First-principles data

Hg2MgSTe2 [Imm2], +1% uniaxial strain along [100]; DFT-LDA; energy relative to the unstrained cell: 0.373 meV/atom; uniaxial stress, positive in tension: 0.439 GPa
SnPt2S6 [P-31m], +1% biaxial strain in the (0001) plane; HSE06@PBE; calculated smallest direct gap: 1.457 eV
hexagonal BaGa5 [P6/mmm, No. 191]; DFT (PBEsol); density: 6.125 g/cm³; mean distance to the nearest neighbour: 2.841 Å; lattice constant a: 4.585 Å; lattice constant c: 7.235 Å; mean distance from the Ga site to its first shell of neighbours: 2.857 Å
Sn2SiC2 [R3m]; DFT-LDA (remark: doubtful); density of states within about 0.2 eV of the Fermi level: 0.238 states/eV per atom
Ti2CSn MAX phase, applied [0001]–[1-100] shear of +4.5%; PW91; density of states within about 0.2 eV of the Fermi level: 0.480 states/eV per atom
hexagonal ordered W0.5Mo0.5Ni3 [P-6m2, No. 187]; DFT (PBEsol); volume: 11.5 Å³/atom
Cd3MnSe4 [Pmm2]; DFT (r2SCAN); hole mass (harmonic mean over directions): 0.350 m_e; largest spin moment on one atom: 4.301 μB
2H-AlN, applied [0001]–[11-20] shear of +2.4%; GW (G0W0@PBE); calculated smallest direct gap: 5.841 eV; vs measured: unstrained AlN (wurtzite, P63mc): band gap = 6.2 eV (300 K, direct)
rhombohedral CdZnAsI [R3m, No. 160]; PET-OMAD-S (machine-learned potential); lowest optical phonon at the zone centre (negative if imaginary): 36.94 cm⁻¹
hexagonal ordered W0.5Mo0.5SSe [P-6m2, No. 187], +1% isotropic strain within the (0001) plane; HSE06@PBE; calculated band gap: 1.22 eV; vs measured: W0.5Mo0.5SSe (alloy, P63/mmc): optical gap = 1.74 eV (nanostructure, UV-Vis absorbance)
orthorhombic Ru3PtPdNi [Pmm2, No. 25], -1% isotropic strain within the (001) plane; DFT-LDA; density of states within about 0.2 eV of the Fermi level: 1.458 states/eV per atom
rhombohedral Mo6CaS8 [R-3, No. 148], uniaxial strain ∥ [0001]: -1.6%; GFN1-xTB (tight binding); density of states within about 0.4 eV of the Fermi level: 0.563 states/eV per atom; energy relative to the unstrained cell: 2.441 meV/atom; uniaxial stress, positive in tension: -2.701 GPa
Co2NiCu2 [P3m1]; DFT (PBEsol) (remark: doubtful); net magnetic moment: 0.75 μB/atom
tetragonal NdAlGe [I4_1md, No. 109]; LAK; volume: 23.5 Å³/atom
tetragonal ZrO2, uniaxial strain ∥ [110]: +1.2%; GW (G0W0@PBE); calculated smallest direct gap: 5.567 eV; vs measured: ZrO2 (tetragonal, P42/nmc): smallest direct gap = 5.87 eV (film, nanostructure, 5 nm layers in Al2O3 nanolaminate, Al2O3 absorption subtracted, optical transmission and reflection)
tetragonal InPS4 [I-4, No. 82], -1% isotropic strain within the (001) plane; DFT (PBE); static dielectric constant: 9.1
rhombohedral HfWC2 [R-3m, No. 166]; DFT (PBEsol); density: 14.43 g/cm³; mean distance to the nearest neighbour: 2.212 Å; lattice constant a: 3.152 Å; lattice constant c: 15.50 Å; mean distance from the W site to its 6 nearest neighbours: 2.191 Å
trigonal ordered Cd0.5Hg0.5S0.5Te0.5 [P3m1, No. 156], uniaxial strain ∥ [0001]: +1%; PBEsol+D3; volume: 28.9 Å³/atom
Al4PAs2Sb [Pm]; DFT (PBEsol); hole mass (harmonic mean over directions): 0.360 m_e
monoclinic Ti3VO8 [C2/m, No. 12]; LAK; largest spin moment on one atom: 0.952 μB
tetragonal ordered Ge0.1Si0.9 [I-4m2, No. 119], +1.6% [100] uniaxial strain, lateral dimensions fixed; Tersoff (force field); energy relative to the unstrained cell: 2.819 meV/atom; uniaxial stress, positive in tension: 2.764 GPa
orthorhombic Sr2WO5 [Pnma, No. 62]; HSE06@PBE; calculated band gap: 4.55 eV; vs measured: Sr2WO5 (Pna21): band gap = 4.0 eV (powder, UV-vis diffuse reflectance)
Ta2WCo9 [R3m], -0.75% uniaxial strain along [0001]; MACE-MPA-0 (machine-learned potential); volume: 11.9 Å³/atom
Ga2AlSb3 [I-4m2]; MACE-MPA-0 (machine-learned potential); volume: 29.8 Å³/atom